C14H12F4I2N2 (P21/c): calculated and measured properties

Volume. Calculations give 10.82 Å³/atom with DFT (LDA), 11.7 Å³/atom with r2SCAN+D3(BJ), 11.59 Å³/atom with rVV10, 11.79 Å³/atom with PET-MAD-S 1.6+D3(BJ) (machine-learned potential) and 11.97 Å³/atom with HSE06+D3. Measurements give 12.43 Å³/atom (123 K, diffraction).